| compound | space group | system | functional | remark | ω_max(Γ) [cm⁻¹] | experimental value |
|---|---|---|---|---|---|---|
| Hg2ZnSe3 | C2 | - | PET-OMat-S (machine-learned potential) | without LO-TO splitting | 225 | - |
| beta-TeO3 | - | -1.5% biaxial strain in the (0001) plane | GGA-PBEsol | without LO-TO splitting | 800 | - |
| GaAl2PAs2 | P3m1 | +2.25% biaxial strain in the (0001) plane | GGA-PBE | without LO-TO splitting | 414 | - |
| Ti6BSnSi | P-6 | - | PET-OMat-S (machine-learned potential) | without LO-TO splitting | 554 | - |
| YMg3Si2 | P6/mmm | - | PET-OMat-S (machine-learned potential) | without LO-TO splitting | 397 | - |
| BaSnTi2O6 | Pmm2 | - | SevenNet-0 (machine-learned potential) | without LO-TO splitting | 759 | - |
| ordered ZnSe0.5Te0.5 | P3m1 | +3% biaxial strain in the (0001) plane | PET-OMat-S+D3(BJ) (machine-learned potential) | without LO-TO splitting | 206 | - |
| In3PAs2 | I-4m2 | - | GGA-PBE | without LO-TO splitting | 286 | - |
| Sr2AlSbO6 | Fm-3m | +0.75% uniaxial strain along [110] | GGA-PBE | without LO-TO splitting | 775 | - |
| CuGaSiO4 | Cc | - | r²SCAN | without LO-TO splitting | 1006 | - |
| half-Heusler HfNiSi | - | +3% biaxial strain in the (001) plane, other dimensions held | GGA-PBEsol | without LO-TO splitting | 299 | - |
| hexagonal InN | - | - | GGA-PBE | without LO-TO splitting | 539 | InN (F-43m): highest zone-centre phonon = 457 cm⁻¹ (film, Raman scattering) |
| NbMoO5 | Amm2 | - | CHGNet 0.3.0 (machine-learned potential) | without LO-TO splitting | 699 | - |
| ordered Ge0.25Si0.75 | P3m1 | +2% biaxial strain in the (10-10) plane, other dimensions held | SevenNet-0 (machine-learned potential) | without LO-TO splitting | 384 | Ge0.25Si0.75 (diamond-type random alloy, Fd-3m): highest zone-centre phonon = 502 cm⁻¹ (film, 300 K, Raman scattering) |
| ZnIn2Se4 | I-4 | -1% biaxial strain in the (001) plane | GGA-PBE | without LO-TO splitting | 205 | - |
| Hf3Fe6Sn2C | P-3m1 | - | SevenNet-l3i5 (machine-learned potential) | without LO-TO splitting | 886 | - |
| Ga5N4As | I-4m2 | - | GFN1-xTB (tight binding) | without LO-TO splitting | 452 | - |
| Cu2MgSi2O6 | R-3 | - | MACE-MPA-0 (machine-learned potential) | without LO-TO splitting | 967 | - |
| wurtzite SiC | - | +1% uniaxial strain along [0001] | GGA-PBE | without LO-TO splitting | 800 | unstrained SiC (3-layer polytype, F-43m): highest zone-centre phonon = 795 cm⁻¹ (Raman) |
| ordered Ga0.25Al0.75As0.75Sb0.25 | Pmm2 | - | MACE-MPA-0 (machine-learned potential) | without LO-TO splitting | 330 | - |
| ordered Hf0.5Zr0.5 | Cm | - | PET-MAD-S 1.6 (machine-learned potential) | without LO-TO splitting | 170 | - |
| MnSnNBi | P3m1 | - | MACE-MPA-0 (machine-learned potential) | not the ground state; doubtful: it relaxed to a cell whose proportions differ from the given one's by over 8%; without LO-TO splitting | 493 | - |
| WS2 | P63/mmc | +1% biaxial strain in the (0001) plane | PET-OMat-S+D3(BJ) (machine-learned potential) | without LO-TO splitting | 432 | WS2 (P63/mmc): highest zone-centre phonon = 438 cm⁻¹ (at 300 K, by infrared reflectance, on a pressed pellet) |
| Cu2SeCl2 | Pmmm | - | LDA | without LO-TO splitting | 324 | - |
| wurtzite GaN | P63mc | +3% biaxial strain in the (11-20) plane | MACE-MPA-0+D3(BJ) (machine-learned potential) | without LO-TO splitting | 627 | unstrained GaN (P63mc): highest zone-centre phonon = 692 cm⁻¹ (300 K, inelastic x-ray scattering) |
| ordered LiTa0.5Nb0.5O3 | Fm-3m | - | MACE-MPA-0 (machine-learned potential) | without LO-TO splitting | 957 | - |
| VTaO4 | R-3m | - | r²SCAN | without LO-TO splitting | 698 | - |
| TaRuC2 | P4/mmm | - | PET-OMat-S (machine-learned potential) | without LO-TO splitting | 566 | - |
| K2NiF4-type Ca2SiO4 | - | -1% biaxial strain in the (110) plane | GGA-PBEsol | without LO-TO splitting | 764 | - |
| ordered In0.5GaAl0.5O3 | R3 | - | SevenNet-0 (machine-learned potential) | without LO-TO splitting | 645 | - |
| ordered Mg0.25Cd0.5Zn0.25Se | P3m1 | - | SevenNet-0+D3(BJ) (machine-learned potential) | without LO-TO splitting | 281 | - |
| cuprite Cu2O | - | +2.4% biaxial strain in the (110) plane | PET-MAD-S 1.6 (machine-learned potential) | without LO-TO splitting | 660 | unstrained Cu2O (cuprite, Pn-3m): highest zone-centre phonon = 605 cm⁻¹ (single crystal, infrared reflectance with Kramers-Kronig transformation) |